{"compound": "ReWS4", "system": "freestanding sheet, in-plane εxx = εyy = +1%", "method": "GGA-PBEsol", "average nearest-neighbor distance ⟨dNN⟩ [angstrom]": 2.383, "thickness excluding van der Waals radii [angstrom]": 3.257, "shortest W nearest-neighbour distance [angstrom]": 2.396, "maximum distance from W to its first-shell neighbors [angstrom]": 2.445}
{"compound": "LiRuN", "space_group": "P63mc", "system": "+2.4% biaxial strain in the (0001) plane", "method": "GGA-PBEsol", "remark": "without LO-TO splitting", "ω_max(Γ) [cm-1]": 610}
{"compound": "PbSnSeTe", "space_group": "P21/m", "system": "-1.2% (100) biaxial strain", "method": "PET-OMAD-S (machine-learned potential)", "V/N [Å3/atom]": 29.3}
{"compound": "FeYS3", "space_group": "Pm-3m", "method": "GGA-PBEsol", "density [g/cm^3]": 4.512, "average nearest-neighbor distance ⟨dNN⟩ [angstrom]": 2.414, "cell length a [angstrom]": 4.459, "Y-site bond length averaged over the 12 nearest neighbours [angstrom]": 3.153}
{"compound": "Sc5YN6", "space_group": "P-3m1", "system": "-1.2% (0001) biaxial strain", "method": "GGA-PBEsol", "ε⊥ (normal to the (0001) plane) [%]": 0.562}
{"compound": "CuTa", "space_group": "R-3m", "system": "+2.25% (0001) biaxial strain", "method": "ADP (force field)", "remark": "doubtful: it relaxed to a cell whose proportions differ from the given one's by over 8%", "strain energy [meV atom⁻¹]": 9.833, "average of the two in-plane principal stresses (tension taken as positive) [GPa]": 4.284}
{"compound": "GaInNSb", "space_group": "Pmm2", "method": "DFT-LDA", "electronic DOS in a window of about ±0.2 eV centered on the Fermi energy [states/eV per atom]": 0.311, "mean Fermi velocity ⟨vF⟩ [10⁵ m/s]": 6.983}
{"compound": "Sc3YSb4", "space_group": "R-3m", "method": "optB88-vdW", "remark": "doubtful: it includes the strain energy of another functional's geometry", "formation energy per atom [eV per atom]": -1.05}
{"compound": "ScAlN2", "space_group": "R-3m", "system": "+1% biaxial strain in the (11-20) plane", "method": "vdW-DF-cx", "computed band gap [eV]": 0.81}
{"compound": "AgP2BiTe6", "system": "freestanding sheet", "method": "GGA-PBE", "computed band gap [eV]": 0.69}
{"compound": "ReTi3S7Te", "space_group": "P3m1", "system": "fixed Mo3ReS7Te cell", "method": "rVV10", "electronic DOS in a window of about ±0.4 eV centered on the Fermi energy [states/eV per atom]": 0.491}
{"compound": "BiSb", "space_group": "R3m", "system": "+4.5% uniaxial deformation along [0001]", "method": "DFT-LDA", "strain energy [meV atom⁻¹]": 6.587, "uniaxial tensile stress (negative in compression) [GPa]": 1.549}
{"compound": "GaAlAsSb", "space_group": "R3m", "system": "+1.5% uniaxial strain along [0001]", "method": "GGA-PBEsol", "cell length a [angstrom]": 4.160, "unit cell dimension c [angstrom]": 20.81, "density [g/cm^3]": 4.686, "average nearest-neighbor distance ⟨dNN⟩ [angstrom]": 2.525, "shortest As nearest-neighbour distance [angstrom]": 2.490, "maximum distance from As to its first-shell neighbors [angstrom]": 2.522}
{"compound": "Zn3S2Se", "space_group": "I-4m2", "system": "under biaxial strain of -1.5% in the (001) plane, other dimensions fixed", "method": "r2SCAN meta-GGA", "directionally averaged hole effective mass (harmonic mean) [m₀]": 0.372, "strain energy [meV atom⁻¹]": 5.133, "average of the two in-plane principal stresses (tension taken as positive) [GPa]": -2.588}
{"compound": "Sn3La5", "space_group": "P63/mcm", "method": "r2SCAN meta-GGA", "V/N [Å3/atom]": 34.7}
{"compound": "GaLiS2", "space_group": "P-3m1", "system": "-1.5% (0001) biaxial strain", "measured": "unstrained GaLiS2 (Pna21): band gap = 4.15 eV", "method": "HSE06 hybrid DFT", "computed band gap [eV]": 2.20}
{"compound": "AlGa2BAs4", "space_group": "Pm", "method": "GGA-PBE", "shortest Al nearest-neighbour distance [angstrom]": 2.441, "maximum distance from Al to its first-shell neighbors [angstrom]": 2.469}
{"compound": "Ta2O5", "space_group": "Pmmn", "measured": "Ta2O5 (Pmmm): volume = 12.73 Å³/atom (diffraction)", "method": "GGA-PBE", "V/N [Å3/atom]": 14.2}
{"compound": "PtHgO3", "space_group": "Cmcm", "system": "under 4 GPa", "method": "r2SCAN meta-GGA", "computed band gap [eV]": 0.16}
{"compound": "BiCu", "space_group": "P63/mmc", "method": "r2SCAN meta-GGA", "electronic DOS in a window of about ±0.2 eV centered on the Fermi energy [states/eV per atom]": 0.392, "mean Fermi velocity ⟨vF⟩ [10⁵ m/s]": 9.094}
{"compound": "Sc2Sb2S3Te3", "space_group": "C2/m", "method": "PBE+D3(BJ)", "Sc-site bond length averaged over the 6 nearest neighbours [angstrom]": 2.784}
{"compound": "cubic spinel Ge3N4", "method": "PET-MAD-S 1.6 (machine-learned potential)", "V/N [Å3/atom]": 9.9}
{"compound": "simple cubic As", "measured": "As (R-3m): volume = 21.33 Å³/atom (78 K, diffraction)", "method": "MACE-MPA-0 (machine-learned potential)", "V/N [Å3/atom]": 20.2}
{"compound": "L12 Rh3Hf", "system": "-3.6% (001) biaxial strain", "method": "GGA-PBEsol", "lowest zone-centre optic mode frequency (negative when imaginary) [cm-1]": 130.2}